Computed values

crystal  space group  case  theory  result  experiment
RuMo3  P21/m  at 12 GPa  r²SCAN  a 5.366 Å; unit-cell parameter b 2.709 Å; c-axis lattice parameter 8.107 Å; density 10.96 g cm⁻³; average nearest-neighbour interatomic distance 2.623 Å; d_min(Mo–first shell) 2.595 Å  -
orthorhombic SrCuO2  -  -  r²SCAN  a 3.599 Å; unit-cell parameter b 16.20 Å; c-axis lattice parameter 3.930 Å; density 5.309 g cm⁻³; average nearest-neighbour interatomic distance 2.043 Å; d_min(Sr–first shell) 2.488 Å  a = 3.57, b = 16.32, c = 3.91 Å (300 K, on the paper's own axes), density 5.32 g/cm³ (single crystal, X-ray density)
SeO2  P42/mbc  at 1.5 GPa  r²SCAN+D3(BJ)  a 8.135 Å; c-axis lattice parameter 5.032 Å; density 4.426 g cm⁻³; average nearest-neighbour interatomic distance 1.695 Å; d_min(Se–first shell) 1.641 Å; largest Se–ligand distance in the first coordination shell 1.803 Å  SeO2 (downeyite, P42/mbc) at ambient pressure: density 4.161 g/cm³ (X-ray); SeO2 (selenolite, P42/mbc) at ambient pressure: a = 8.35, c = 5.08 Å (299 K, X-ray diffraction)
Pb7S5Se2  R-3m  at 6 GPa  r²SCAN  a 4.142 Å; c-axis lattice parameter 70.97 Å; density 8.355 g cm⁻³; average nearest-neighbour interatomic distance 2.922 Å; d_min(S–first shell) 2.904 Å; largest S–ligand distance in the first coordination shell 2.909 Å  -
Mn5Ga  Cmmm  +1% biaxial strain in the (001) plane  GGA-PBEsol  a 3.855 Å; unit-cell parameter b 9.246 Å; c-axis lattice parameter 3.784 Å; density 8.480 g cm⁻³; average nearest-neighbour interatomic distance 2.378 Å; d_min(Ga–first shell) 2.510 Å  -
FeCoNi  Pnma  -  GGA-PBEsol  a 4.288 Å; unit-cell parameter b 3.988 Å; c-axis lattice parameter 7.458 Å; density 9.035 g cm⁻³; average nearest-neighbour interatomic distance 2.443 Å  -
Xe  Im-3m  at 1 GPa  HSE06+D3  a 4.804 Å; density 3.933 g cm⁻³; average nearest-neighbour interatomic distance 4.160 Å; d_min(Xe–first shell) 4.160 Å; largest Xe–ligand distance in the first coordination shell 4.160 Å; relative volume variation -24.10 %  Xe (solid, Fm-3m) at ambient pressure: density 3.78 g/cm³ (solid, cryogenic)
TeSe3O  P1  +4.5% uniaxial strain along [010]  GGA-PBEsol  a 4.031 Å; unit-cell parameter b 6.516 Å; c-axis lattice parameter 9.688 Å; density 5.121 g cm⁻³; average nearest-neighbour interatomic distance 2.245 Å; d_min(O–first shell) 1.987 Å  -
Co4PdPt3  Cm  -  GGA-PBEsol  a 5.302 Å; unit-cell parameter b 8.025 Å; c-axis lattice parameter 5.021 Å; density 14.95 g cm⁻³; average nearest-neighbour interatomic distance 2.466 Å; lattice parameter β (conventional cell) 105.3 deg  -
C20H8N2S4  P21/c  at 2 GPa  HSE06+D3  a 10.79 Å; unit-cell parameter b 4.953 Å; c-axis lattice parameter 17.06 Å; density 1.851 g cm⁻³; average nearest-neighbour interatomic distance 1.269 Å; d_min(H–first shell) 1.077 Å  C20H8N2S4 (P21/c): a = 25.72, c = 17.064 Å (single crystal, 173.1 K, single-crystal X-ray diffraction, on the paper's own axes)
CsRbPdH4  I-4m2  -  HSE  a 6.299 Å; c-axis lattice parameter 8.346 Å; density 3.298 g cm⁻³; average nearest-neighbour interatomic distance 2.065 Å  -
C14H18Br2N2Pd  P-1  -  r²SCAN+D3(BJ)  a 7.536 Å; unit-cell parameter b 7.826 Å; c-axis lattice parameter 7.871 Å; density 2.147 g cm⁻³; average nearest-neighbour interatomic distance 1.230 Å; d_min(C–first shell) 1.082 Å  a = 7.746, b = 7.879, c = 7.913 Å (single crystal, 100 K, single-crystal X-ray diffraction, on the paper's own axes)